According to r2SCAN+rVV10, AlSi4As [P3m1] has an average volume per atom of 21.0 Å3/atom.
According to r2SCAN+rVV10, Mo16S31 [R3m, #160] has a B_0 of 57 GPa.
At the r2SCAN level, YMn2H [C2/m, #12] shows a G of 45 GPa and a Young's modulus of 106 GPa.
At the HSE06 with spin-orbit coupling where it matters, over all directions level, Be2SnSiP4 [P-4m2] shows an electron band mass of 0.34 m_e.
At the HSE06 level, VWO4 [C2/m, #12] shows a theoretical E_gap of 1.03 eV.
Experimentally, ScS (Fm-3m) has an electron–phonon coupling constant of 0.61 (rocksalt, ceramic, by McMillan's formula, specific heat with McMillan formula). According to linear response in r2SCAN, rock-salt scandium monosulfide [Fm-3m, #225] has a λ_e-ph of 0.89.
At the r2SCAN level, Sc9Ti3Mo8Ge4Si12 [Pm, #6] shows a B_0 of 154 GPa.
According to r2SCAN+rVV10, MgBe3Te4 [Pm, #6] has a net magnetic moment μ of 0.00 Bohr magnetons per atom.
At the HSE06 level, CuAu-ordered copper gallium selenide (temperature: 300) shows a HSE06 BTE lattice thermal conductivity κ_L in the best-conducting direction at 300 K of 8.82 W m⁻¹ K⁻¹, a mean phonon thermal conductivity κ_ph at 300 K for isotopically pure material (Boltzmann transport, HSE06) of 8.18 W m⁻¹ K⁻¹, a Γ_4ph/Γ_total of heat-carrying modes (300 K, BTE, HSE06) of 13.1 %, a cutoff MFP giving half of the total lattice thermal conductivity at 300 K by the BTE with the HSE06 hybrid functional of 137.7 nm, a lattice contribution to the a-axis thermal conductivity at 300 K (HSE06 + BTE) of 8.82 W m⁻¹ K⁻¹ and a lattice thermal conductivity along the b axis at 300 K from the Boltzmann transport equation with HSE06 of 8.82 W m⁻¹ K⁻¹.
In experiments on AgI (P6mm), the volume is 34.45 Å³/atom (diffraction). At the r2SCAN+rVV10 level, tetragonal silver(I) iodide [P4/nmm, #129] shows an average volume per atom of 31.1 Å3/atom.
At the HSE06+D3 level, AgAlGeTe4 [I-4] shows a theoretical E_gap of 0.73 eV.
At the r2SCAN level, the (105) face of LiNi2P2 [I4/mmm, #139] (spin-unpolarized) shows a WF of 4.29 eV.
According to r2SCAN+rVV10, Sn2GeTe3 [Pnma, #62] has a lattice contribution to the thermal conductivity at 300 K, maximized over direction (Boltzmann equation, r2SCAN functional) of 1.59 W m⁻¹ K⁻¹.
At the HSE06 with spin-orbit coupling where it matters, at 300 K level, ZnGaPS [R3m] shows an electron density-of-states effective mass (HSE06) of 0.78 m_e.
At the r2SCAN with the coupling to phonons level, Sr2AgO3 [Immm, #71] (spin-orbit: if heavy) shows a Sommerfeld constant from r2SCAN with any spin-orbit coupling correction included of 1.74 mJ/(mol K²).
According to an optimally tuned hybrid (PBE-based, with a spin-orbit correction), pyrochlore bismuth pyrotitanate has a theoretical difference between the minimum direct gap and the fundamental gap with the optimally tuned hybrid functional of 0.00 eV.